Q: What does DFT-r2SCAN give for ordered ZrS1.25Se0.75 (Cm, monoclinic)?
A: The hole mass (harmonic mean over directions) is 0.393 m_e.

Measurements on GaN (P63mc) find a band gap of 3.39 eV (300 K).
Task: estimate the PW91 result for rock salt GaN.
Answer: calculated band gap 0.37 eV

Q: What does DFT-PBE give for CdMg6Se2Te5 (R3m, rhombohedral)?
A: The calculated smallest direct gap is 1.313 eV.

As measured, PbTiO3 (P4mm) has a volume of 12.67 Å³/atom (158 K, diffraction).
Q: What does optB88-vdW give for cubic perovskite PbTiO3?
A: The volume is 12.6 Å³/atom.

Task: estimate the DFT-r2SCAN result for huntite-type LaFe3B4O12 (+1.5% (0001) biaxial strain) (remark: not the ground state).
Answer: strain normal to the (0001) plane -1.674 %

Task: estimate the DFT-PBE result for TiGa2AlP4 (Pm, monoclinic).
Answer: energy of formation -0.42 eV/atom

Task: estimate the PET-OMat-S (machine-learned potential) result for ordered Ta1.5Nb0.5VN3 (P321, trigonal) (-1.6% (0001) biaxial strain).
Answer: energy relative to the unstrained cell 10.76 meV/atom and mean in-plane stress, positive in tension -10.18 GPa

Experiment gives SnSe (alpha-SnSe, GeS type, orthorhombic Pnma) a bulk modulus of 31.1 GPa (synchrotron powder XRD in DAC).
Task: estimate the rev-vdW-DF2 result for rock-salt SnSe (Fm-3m).
Answer: bulk modulus 52 GPa

Task: estimate the DFT-PBEsol result for SnSi4 (R3m).
Answer: density 3.392 g/cm³, mean distance to the nearest neighbour 2.393 Å, lattice constant a 3.992 Å, lattice constant c 49.17 Å and mean distance from the Sn site to its 4 nearest neighbours 2.534 Å

Q: What does DFT-PBEsol give for ThNi2Si2 (I4/mmm, tetragonal)?
A: The energy of formation is -0.91 eV/atom.

Task: estimate the DFT-PBE result for ordered MgMnSe0.5Te1.5 (P3m1, trigonal) (remark: not the ground state).
Answer: volume 24.4 Å³/atom

Task: estimate the DFT-r2SCAN result for Ba2PbTiO6 (Fm-3m, cubic).
Answer: mean electron mass 0.36 m_e

Task: estimate the r2SCAN+rVV10 result for Sn2S3Se (P-3m1) (on the lattice of Mo2S3Se).
Answer: density of states within about 0.4 eV of the Fermi level 0.343 states/eV per atom

Task: estimate the DFT-PBE result for AuCu2Sn (Amm2, orthorhombic) (-0.5% (001) biaxial strain).
Answer: lattice constant a 4.331 Å, lattice constant b 5.917 Å, lattice constant c 10.33 Å, density 11.11 g/cm³, mean distance to the nearest neighbour 2.709 Å and shortest distance from Sn to its first shell of neighbours 2.779 Å

Q: What does DFT-PBE give for Li2AuBi (F-43m, cubic) (pressurized to 7.5 GPa)?
A: The density of states within about 0.2 eV of the Fermi level is 0.107 states/eV per atom.

Task: estimate the RPBE result for Zr2VRu3Si3 (Amm2) (remark: doubtful: it includes the strain energy of another functional's geometry).
Answer: energy of formation -0.76 eV/atom